Calculated properties

formula, symmetry, case, theory, remark, result, expt.
TaIrRhZn, I-4m2, +1.5% uniaxial strain along [001], DFT-LDA, -, volume 14.3 Å³/atom, -
trigonal CsNaSeF6, "P312, #149", -, GGA-PBEsol, -, calculated band gap 4.50 eV, -
γ-InSe, "R3m, #160", -, DFT-LDA, without LO-TO splitting, top optical phonon 230 cm-1, "highest zone-centre phonon 225 cm⁻¹ (γ (3R), single crystal, A1 nonpolar mode, Raman scattering)"
tetragonal VGeO4, "I-4, #82", -2% axial strain in the [001] direction, HISS, -, volume 18.5 Å³/atom, -
triclinic MgBi4O8, "P-1, #2", under biaxial strain of -2% in the (001) plane, r²SCAN, without LO-TO splitting, top optical phonon 571 cm-1, -
CoFeO3, R3c, -, r²SCAN, doubtful, volume 9.5 Å³/atom, -
trigonal Rh3Zn2Sb, "P-3m1, #164", -, GGA-PBEsol, -, "resistivity times mean free path, ρλ (in the basal plane) 14.40 10⁻¹⁶ Ω m²; resistivity times mean free path, ρλ (along c) 14.18 10⁻¹⁶ Ω m²; Poisson's ratio (Hill average) 0.388; longitudinal speed of sound in a polycrystal 4.855 km/s; transverse speed of sound in a polycrystal 2.079 km/s; elastic Debye temperature 288.0 K", -
IrSnTe, P21/c, -, r²SCAN, without LO-TO splitting, top optical phonon 222 cm-1, -
trigonal Pt3Ag2Cu, "P-3m1, #164", -, EAM (force field), -, volume 14.6 Å³/atom, -
tetragonal Sc3CoIn2, "P4/mmm, #123", -, HSE, -, bulk modulus 79 GPa, -
infinite-layer SrCuO2, P4/mmm, +1.5% uniaxial strain along [100], HSE, -, volume 13.3 Å³/atom, -
ZnFeSe2, P-4m2, -, r2SCAN-L, not the ground state, density of states within about 0.2 eV of the Fermi level 0.479 states/eV per atom; mean Fermi velocity 2.009 10⁵ m/s; spin polarisation near the Fermi level -97.37 %; largest spin moment on one atom 3.327 μB, -
B2 CoGa, -, under 9 GPa, GGA-PBEsol, -, density of states within about 0.2 eV of the Fermi level 0.664 states/eV per atom; mean Fermi velocity 2.773 10⁵ m/s; shear modulus (Hill average) 88.31 GPa; Young's modulus (Hill average) 236.3 GPa; elastic constant C11 299.1 GPa; elastic constant C12 215.6 GPa, -
tetragonal Nb3Mo2Ru, "P4/mmm, #123", -, GGA-PBEsol, -, "resistivity times mean free path, ρλ (in the basal plane) 7.339 10⁻¹⁶ Ω m²; resistivity times mean free path, ρλ (along c) 10.13 10⁻¹⁶ Ω m²; Poisson's ratio (Hill average) 0.348; longitudinal speed of sound in a polycrystal 5.944 km/s; transverse speed of sound in a polycrystal 2.869 km/s; elastic Debye temperature 380.7 K", -
rhombohedral Cu5Si, "R32, #155", lattice fixed to that of Cu5Ge, mBEEF, -, density of states within about 0.2 eV of the Fermi level 0.285 states/eV per atom, -
cotunnite HfO2, -, under biaxial strain of +2.4% in the (001) plane, MS-B86bl, -, volume 10.2 Å³/atom, unstrained HfO2 (P21/c): volume 11.53 Å³/atom (diffraction)